DFT results

formula & space group & method & result & lab value \\
\hline
RbCeNiSe3 & #63 & r2SCAN+rVV10 & maximum sphere-projected spin moment 1.00 μB & - \\
Tl5MnCl8 & #65 & r2SCAN+U+rVV10 & maximum sphere-projected spin moment 3.78 μB & - \\
SrCo(PO4)2 & #12 & r2SCAN+U & maximum sphere-projected spin moment 0.77 μB & - \\
KCoP3O9 & #188 & r2SCAN+U & maximum sphere-projected spin moment 2.67 μB; avg. spin splitting (VBM − 1 eV to VBM) 0.004 eV; average spin splitting within 1 eV above the conduction band minimum 0.00 eV; energy change from the most favourable altermagnetic order to the most favourable competing order 0.0 meV per magnetic atom & - \\
Zr2PtAl3 & #194 & r²SCAN & maximum sphere-projected spin moment 0.30 μB; energy change from the most favourable altermagnetic order to the most favourable competing order -12 meV per magnetic atom & - \\
LaY2Ni6 & #191 & r²SCAN & maximum sphere-projected spin moment 0.41 μB & - \\
Sc2NiPt9 & #123 & r²SCAN & maximum sphere-projected spin moment 1.27 μB & - \\
Zr2Fe3Si4 & #64 & r²SCAN & maximum sphere-projected spin moment 2.05 μB; energy change from the most favourable altermagnetic order to the most favourable competing order -36 meV per magnetic atom & - \\
Zr2Mn3Sn & #194 & r²SCAN & maximum sphere-projected spin moment 3.56 μB; energy change from the most favourable altermagnetic order to the most favourable competing order -120 meV per magnetic atom & - \\
RbLaCu2F8 & #97 & r2SCAN+U & maximum sphere-projected spin moment 0.79 μB; energy change from the most favourable altermagnetic order to the most favourable competing order -0.5 meV per magnetic atom & - \\
KAm2NbO6 & #12 & r²SCAN & maximum sphere-projected spin moment 5.43 μB & - \\
Hf6FeIn2 & P-62m & r²SCAN & maximum sphere-projected spin moment 1.37 μB & - \\
VP2O6 & #15 & r2SCAN+U & maximum sphere-projected spin moment 2.24 μB & - \\
brownmillerite-type Sr2MnGaO5 & - & r2SCAN+U & maximum sphere-projected spin moment 3.26 μB; avg. spin splitting (VBM − 1 eV to VBM) 0.014 eV; average spin splitting within 1 eV above the conduction band minimum 0.00 eV; energy change from the most favourable altermagnetic order to the most favourable competing order 0.2 meV per magnetic atom & ordered moment 3.16 μB (for Mn, neutron powder diffraction) \\
Mn2Fe & #8 & r²SCAN & maximum sphere-projected spin moment 3.41 μB & - \\
NaRa2PuO6 & #225 & r2SCAN+U & maximum sphere-projected spin moment 1.24 μB & - \\
CaHfIrO6 & #163 & r²SCAN & maximum sphere-projected spin moment 1.15 μB & - \\
RaNiF4 & #36 & r2SCAN+U & maximum sphere-projected spin moment 1.72 μB; energy change from the most favourable altermagnetic order to the most favourable competing order -16 meV per magnetic atom & - \\
Sc3Co2Ru & #123 & r²SCAN & maximum sphere-projected spin moment 1.21 μB & - \\
Ag2MnSiS4 & #121 & r²SCAN & maximum sphere-projected spin moment 4.23 μB & - \\
V2ZnAl & #123 & r²SCAN & maximum sphere-projected spin moment 1.67 μB & - \\
Ca2FeIr2 & #71 & r²SCAN & maximum sphere-projected spin moment 2.96 μB & - \\
Cs2PtO2 & I4/mmm & r2SCAN+rVV10 & maximum sphere-projected spin moment 0.69 μB & - \\
ZrFe2CP & #63 & r²SCAN & maximum sphere-projected spin moment 1.71 μB; energy change from the most favourable altermagnetic order to the most favourable competing order -44 meV per magnetic atom & - \\
CoAuGe2 & R-3m & r²SCAN & maximum sphere-projected spin moment 1.04 μB & - \\
Ag3BiCl7 & #8 & r2SCAN+rVV10 & maximum sphere-projected spin moment 0.28 μB & - \\
AuSiF6 & #2 & r²SCAN & maximum sphere-projected spin moment 0.62 μB & - \\
MnAu5Al2 & #55 & r²SCAN & maximum sphere-projected spin moment 4.07 μB; energy change from the most favourable altermagnetic order to the most favourable competing order -64 meV per magnetic atom & - \\
MnGaAl3 & #74 & r²SCAN & maximum sphere-projected spin moment 2.29 μB & - \\
Ca2MnIr3Ga4 & P-4m2 & r²SCAN & maximum sphere-projected spin moment 3.80 μB & - \\
Nb2Co3Ru3 & #47 & r²SCAN & maximum sphere-projected spin moment 1.51 μB & - \\
MgNiP2O7 & C2 & r2SCAN+U & maximum sphere-projected spin moment 1.74 μB & - \\